Calculated properties

TiVCSi (No. 164) / HSE12s (remark: without LO-TO splitting) / top zone-centre optical mode 702 cm-1
Mg2Sc2Li (I4/mmm), +3% biaxial strain in the (100) plane / WC / electronic density of states near the Fermi level (within about 0.2 eV) 1.107 states/eV per atom
Ga2AlN2P (No. 44), +1% isotropic strain within the (010) plane / LDA / calculated band gap 0.15 eV
CuFePb (No. 129), fixed CuFeSb cell / SCAN+rVV10 / magnetization M 0.89 Bohr magnetons per atom
Pd5Ni4 (No. 71), ferromagnetic (100) planes stacked antiferromagnetically / r²SCAN / calculated density 10.61 g/cm³ / average nearest-neighbor distance ⟨d_NN⟩ 2.571 Å
Cd2GeTe4 (I-42m) / HSE06 / cell volume per atom 35.7 Å^3/atom
V2InO6 (No. 12), +0.75% isotropic strain within the (001) plane / r²SCAN / cell volume per atom 11.5 Å^3/atom
α-MnSO4 / PBEsol / direction-averaged hole mass m_h (harmonic mean) 1.234 m_0 / largest atomic spin magnetic moment 4.520 μB; vs expt.: ordered moment = 4.8 μB (for Mn, 4.2 K, neutron powder diffraction)